Computed values

1. LuTiO₃ (Pnma), neutral Lu monovacancy, under lutetium-rich conditions: DFT (r2SCAN) defect formation energy 2.76 eV
2. BaLa₂SnOSe (P4/nmm): r2SCAN+rVV10 net moment 0.00 μB per atom
3. Ta₂WC₂ (Immm), single oxygen impurity atom: DFT (r2SCAN) heat of solution of O on C's site -1.69 eV, heat of solution of O on C's site at saturation 2.23 eV, change of volume by one atom of O on C's site -0.7 Å³
4. copper(II) fluoride (Fmm2): HSE06+D3 largest atomic moment 0.81 μB, magnetisation 0.00 T, lead of parallel spins over the best other order -6 meV per magnetic atom [experiment: CuF2 (P21/c): ordered moment = 0.75 μB (for Cu, at 1.9 K, by neutron diffraction, on a powder)]
5. NaScBi (I4/mmm): r2SCAN+rVV10 volume 28.6 Å³ per atom
6. K₂PbSnCl₆ (P2₁/c), Cl-site S: the study of a defect (r2SCAN+rVV10, against HSE06's band edges, with one trapped carrier's self-interaction removed) defect's formation energy in mid-gap, under the growth that favours it 0.02 eV
7. EuCu₁₆Cd₇Sn₈Te₂₄S₈ (Cm): r2SCAN+rVV10 energy of formation -0.33 eV per atom
8. Pd₂Se (Pnma), (111) slab: DFT (r2SCAN) surface energy 0.51 J/m²
9. La2CrRuO6 (P21/c): DFT (r2SCAN) density 7.18 g/cm³, cohesive energy 6.24 eV/atom
10. InTi₇NbSi₁₅O₄₈ (P1): r2SCANh density 3.37 g/cm³
11. Ba₃AlO₄F (I4/mcm): r2SCAN+rVV10 net moment 0.00 μB per atom
12. Cu₂Nb₃O₁₀ (Pbcn): DFT (r2SCAN) (remark: the magnetic order is undecided) net moment 0.20 μB per atom
13. YNi4B (P6/mmm): DFT (r2SCAN) shear modulus 84 GPa, Young's modulus 216 GPa
14. Zr₃W₂C₄ (P-3m1): DFT (r2SCAN) shear modulus 169 GPa, Young's modulus 419 GPa
15. monoclinic tricalcium silicate (Cm): r2SCAN+U ΔSCF, scaled to measurement (remark: in a strongly distorted host) estimated energy of Ce³⁺'s lowest 4f-5d absorption 2.93 eV
16. Cr3Ir2Au2 (P4/mmm), (001) surface: DFT (r2SCAN) surface energy 0.89 J/m²